DFT results

MACE-MPA-0 (machine-learned potential) run on Bi₂Sb₂Te₅Se (Cm) finished: polycrystalline shear modulus in the Voigt-Reuss-Hill approximation = 12.54 GPa, Hill Young's modulus EH = 31.20 GPa
HSE06@PBE run on SrBr₂ (100) (Pnma), 17.3 Å film finished: calculated energy band gap = 5.53 eV
LDA run on β-Si₃N₄ (0001), 4.4 Å film (remark: doubtful: it includes the strain energy of another functional's geometry) finished: surface formation energy = 3.24 J m⁻² [experiment: Si3N4 (phase not stated): mean surface energy 1.8 J/m² (powder, clean, not oxidised)]
B3LYP run on 4H-ZnS, In_Zn center (site 1 of 2), 6.25% In (remark: doubtful) finished: total magnetic moment per cell = 0.499 Bohr magnetons, largest atomic spin magnetic moment = 0.094 Bohr magnetons
HSE06+D3(BJ) run on beta-Ge3N4 (P63/m), (0001) surface, 4.7 Å film finished: ionization potential (IP) = 6.82 eV
WC run on α-GeSe (Pnma), sheet, 2 layers finished: ionization potential (IP) = 4.60 eV [experiment: GeSe (orthorhombic (GeS-type, Pnma)): ionisation energy 5.47 eV (photoemission)]
LDA run on cubic BAs finished: cell volume per atom = 13.2 Å³/atom [experiment: volume 13.63 Å³/atom (diffraction)]
PBE+D3(BJ) run on BiSbTe₃ (C2/m) (remark: doubtful: the gap is so narrow that the bands may be crossed or inverted) finished: calculated energy band gap = 0.08 eV
PET-OMat-S (machine-learned potential) run on Sr₂HfZrO₆ (I4/m), K_Sr center, 1 in 8 finished: substitution energy = 3.39 eV
HSE06@PBE run on anatase-type ZrO₂, P_O center, 1 in 20 (remark: doubtful) finished: calculated width of the largest electronic gap close to EF = 1.892 eV [experiment: undoped ZrO2 (phase not stated): band gap 5.6 eV]
GGA-PBE run on zinc-blende CdSe finished: cell volume per atom = 29.6 Å³/atom [experiment: CdSe (P63mc): volume 28.05 Å³/atom (diffraction)]
revPBE run on Cu3Au-type MnPt₃ (111), 11.2 Å film finished: calculated energy band gap = 0.00 eV
r²SCAN run on dhcp Co (P63/mmc), (0001) surface, 6.0 Å film finished: WF = 5.06 eV [experiment: Co (hcp, P63/mmc): work function 5.1 eV ((0001) face, 300 K, photoemission)]
LDA run on RbFeMo₂O₈ (10-10) (P-3m1), 14.6 Å film finished: average distance from each atom to its closest neighbor = 1.822 Å, vertical distance between the film's topmost and bottommost nuclei = 12.42 Å, shortest interatomic distance d_min = 1.645 Å
r²SCAN run on TiIn (P-6m2) finished: density of states within about 0.2 eV of the Fermi energy = 0.762 states/eV per atom, avg. Fermi velocity vF = 3.640 10⁵ m/s, degree of spin polarisation around EF = -27.61 %, largest atomic spin magnetic moment = 0.800 Bohr magnetons
r²SCAN run on BiSb₃S₄Te₂, 2D sheet (remark: doubtful) finished: electron affinity (EA) = 4.92 eV